Computed values

orthorhombic Hf2CoNi2Si4 in Imm2, under 2.5 GPa
functional: DFT (PBE)
calculated bandgap: 0.00 eV

tetragonal Hf3ZrO8 in I-42m
functional: GLLB-SC
electron effective mass: 1.13 m0

tetragonal Ca2CuFeO4 in P4/mmm
functional: HSE06 hybrid DFT
maximum atom-resolved spin moment: 3.556 Bohr magnetons

GeTe, sheet, -1% biaxial strain in its plane
functional: SevenNet-0 (machine-learned potential)
E_strain: 1.187 meV/atom
avg. in-plane σ_2D (tension > 0): -0.409 N/m

orthorhombic Ca2CuGe in Amm2
functional: DFT (PBE)
remark: doubtful: it includes the strain energy of another functional's geometry
formation enthalpy: -0.38 eV/atom

W3Mo in R-3m, -1% biaxial strain in the (0001) plane
functional: r2SCAN meta-GGA
unit-cell parameter a: 8.871 angstrom
length of lattice vector c: 2.770 angstrom
crystallographic density D_x: 17.09 g/cc
mean nearest-neighbour distance: 2.722 angstrom
shortest W–neighbor distance in the first coordination shell: 2.722 angstrom
longest center-to-vertex distance in the W coordination polyhedron: 2.770 angstrom

LaLuSc2O6 in I-42m
functional: SevenNet-0 (machine-learned potential)
minimum optical phonon frequency ω_min at the Γ point (imaginary modes negative): -222.8 cm⁻¹

monoclinic Sn5Ge3Si2 in Cm
functional: PET-OMat-S (machine-learned potential)
bulk elastic modulus: 46 GPa

Cu2SnHfO4 in Cm, on the lattice of Cu2SnGeO4
functional: rev-vdW-DF2
mean nearest-neighbour distance: 2.109 angstrom
average distance from the Hf site to its 2 nearest neighbors: 2.014 angstrom

rhombohedral Ge2Sc2Te5 in R3m
functional: rev-vdW-DF2
average volume per atom: 28.8 Å^3/atom

orthorhombic W3MoS8 in Pmm2, +0.8% biaxial strain parallel to (010)
functional: HSE06@PBE
calculated minimum direct band gap: 2.016 eV
experiment: Mo0.25W0.75S2 (alloy, P63/mmc): optical gap 1.9 eV (1 layer, reflectance contrast at room temperature)

trigonal aluminum antimonate in P3_121
functional: MACE-MPA-0+D3(BJ) (machine-learned potential)
average volume per atom: 14.8 Å^3/atom

CuAu-I-type Ga2AsSb, cell parameters taken from Ga2PSb
functional: DFT (PBE)
stiffness matrix element C44: 44.06 GPa

pyrargyrite silver thioantimonite, under 2 GPa
functional: r2SCAN meta-GGA
calculated minimum direct band gap: 1.517 eV

Co4GeSi3 in R3, -0.75% biaxial strain in the (0001) plane
functional: DFT (PBEsol)
E_strain: 1.592 meV/atom
average in-plane stress (tensile positive): -3.209 GPa

monoclinic NbPbSi2Ge4 in Pm
functional: DFT-LDA
remark: doubtful: it includes the strain energy of another functional's geometry
formation enthalpy: 0.19 eV/atom

monoclinic Co2TiAl4 in Cm
functional: r2SCAN meta-GGA
shortest Co–neighbor distance in the first coordination shell: 2.441 angstrom
longest center-to-vertex distance in the Co coordination polyhedron: 3.132 angstrom

monoclinic GeSi5N8 in Pm, (100)-plane biaxial strain: -3.6%, cell clamped out of plane
functional: r2SCAN meta-GGA
minimum optical phonon frequency ω_min at the Γ point (imaginary modes negative): 144.0 cm⁻¹
direction-averaged optical dielectric constant: 4.032
n_avg (long-wavelength limit, mean over directions): 2.008

orthorhombic NbMo2ReS8 in Imm2, -0.75% biaxial strain parallel to (010)
functional: PET-MAD-S 1.6+D3(BJ) (machine-learned potential)
average volume per atom: 17.8 Å^3/atom

AuScAsCl in P3m1, on the lattice of AuInAsCl
functional: DFT-LDA
remark: doubtful
D(E) averaged from about 0.2 eV below to about 0.2 eV above E_F: 0.702 states/eV per atom
avg. Fermi velocity v_F: 1.277 10⁵ m/s

rhombohedral B2NP in R3m
functional: DFT (PBEsol)
unit-cell parameter a: 2.893 angstrom
length of lattice vector c: 14.42 angstrom
crystallographic density D_x: 3.175 g/cc
mean nearest-neighbour distance: 1.684 angstrom

TiAlN2 in P-4m2
functional: DFT (PBE)
average volume per atom: 11.5 Å^3/atom

orthorhombic Ni2GeNb in Pmmn
functional: r2SCAN meta-GGA
D(E) averaged from about 0.2 eV below to about 0.2 eV above E_F: 0.879 states/eV per atom

trigonal AuAg3In4 in P3m1, uniaxial [0001] strain of +0.8%
functional: RPBE
D(E) averaged from about 0.2 eV below to about 0.2 eV above E_F: 0.309 states/eV per atom

monoclinic HfZr2TaSe8 in P2/m
functional: optB88-vdW
formation enthalpy: -1.27 eV/atom

rhombohedral FePdSi4 in R-3m
functional: r2SCAN+rVV10
D(E) averaged from about 0.2 eV below to about 0.2 eV above E_F: 0.300 states/eV per atom

ScNiBi in F-43m, on the lattice of YNiBi
functional: DFT (PBEsol)
bulk elastic modulus: 60 GPa

ZrReS2Te2 in P-6m2, at 1.5 GPa
functional: r2SCAN+D3(BJ)
D(E) averaged from about 0.2 eV below to about 0.2 eV above E_F: 0.898 states/eV per atom

MoSeTe in P-6m2, +2.25% biaxial strain in the (0001) plane, other dimensions held
functional: DFT-LDA
remark: doubtful: the gap is so narrow that the bands may be inverted
directionally averaged hole effective mass (harmonic mean): 0.730 m0

CuCo2Ge2 in Pmma, +1.6% biaxial strain in the (100) plane
functional: DFT-LDA
magnetic moment per atom: 0.05 Bohr magnetons per atom

ZnSO4 in F-43m, at 6 GPa
functional: PET-OMat-S (machine-learned potential)
remark: without LO-TO splitting
top zone-centre optical mode: 1191 cm⁻¹

monoclinic Ag5CuSn2 in P2_1/m
functional: PET-OMat-S (machine-learned potential)
minimum optical phonon frequency ω_min at the Γ point (imaginary modes negative): 16.74 cm⁻¹